Simulation summary

Formula  Space group  System  Theory  Remark  Result  experimental value
Ba<sub>3</sub>Sr<sub>2</sub>Pd  Immm  (100) slab, slab thickness = 8.7 Å  DFT-PBEsol  -  work function φ 2.51 eV  -
BaPt<sub>2</sub>AsSb  P2<sub>1</sub>/m  (010) slab, slab thickness = 9.3 Å  MVS  -  work function φ 3.78 eV  -
Ca<sub>2</sub>RhIn<sub>8</sub>  P4/mmm  neutral Rh<sub>In</sub> (site 3 of 3), 33-atom cell, chemical potentials of the pure elements  DFT-HSE06  doubtful: it includes the strain energy of another functional's geometry  formation energy 0.42 eV  -
InGa2Te3  C2/m  sheet, 1 layer  vdW-DF-cx  -  valence band maximum below the vacuum level 4.97 eV  -
Y3CoAl3Sn2  P31m  neutral Al vacancy, 27-atom cell, from the pure elements  PET-OMat-S (machine-learned potential)  -  formation energy 1.90 eV  -
CaFAt  P4/nmm  isolated sheet, layer count 3  vdW-DF2  -  valence band maximum below the vacuum level 6.01 eV  -
Mg<sub>2</sub>SiO<sub>4</sub>  Fd-3m  As<sub>O</sub>, 1/16 substitution  DFT-r2SCAN  -  cell spin magnetic moment 1 μB; largest single-site spin moment (m<sub>max</sub>) 0.344 μB  -
Al<sub>5</sub>P<sub>2</sub>As<sub>2</sub>Sb  Cm  (010) slab, slab thickness = 8.0 Å  DFT-HSE06  -  electron affinity χ 4.08 eV  -
double perovskite La<sub>2</sub>CoPtO<sub>6</sub>  -  -  DFT-r2SCAN  -  unit-cell parameter a 5.559 Å; unit-cell edge length b 5.716 Å; c-axis lattice parameter 9.652 Å  a = 5.571, b = 5.672, c = 7.888 Å (monoclinic double perovskite, 12 K, P21/n setting, neutron powder diffraction, on the paper's own axes)
MgSc<sub>2</sub>SnO<sub>6</sub>  -  film, in (10-10) orientation,, around 9 Å in thickness, indices relative to the ordered structure's axes, outermost Sc exchanged for Al  DFT-HSE06  -  computed energy gap 2.07 eV  -
InGaNAs  Cm  (010) surface, 9.2 Å film  DFT-r2SCAN  -  valence band maximum below the vacuum level 4.62 eV  -
Ir7Rh3  C2/m  (110) surface, 11.0 Å film  DFT-r2SCAN  -  surface energy σ 3.09 J/m²  -